{"formula": "Hf2CrN3", "sg": "Immm", "case": "-1.5% biaxial strain in the (001) plane", "xc": "r²SCAN", "net magnetic moment [μB/atom]": 0.43}
{"formula": "Ga2AlN3", "sg": "I-4m2", "case": "ε_biax = -2.25% in the (110) plane, all other strains zero", "lab value": "Ga2AlN3 (alloy, P63mc): band gap = 4.09 eV (film, photoluminescence peak)", "xc": "HSE06", "calculated smallest direct gap [eV]": 4.083}
{"formula": "ordered ScTe0.5Se0.5", "sg": "R3m", "xc": "r²SCAN-L", "formation energy [eV/atom]": -1.48}
{"formula": "AuSnSb", "sg": "F-43m", "xc": "HSE06", "lowest optical phonon at the zone centre (negative if imaginary) [cm⁻¹]": 80.07}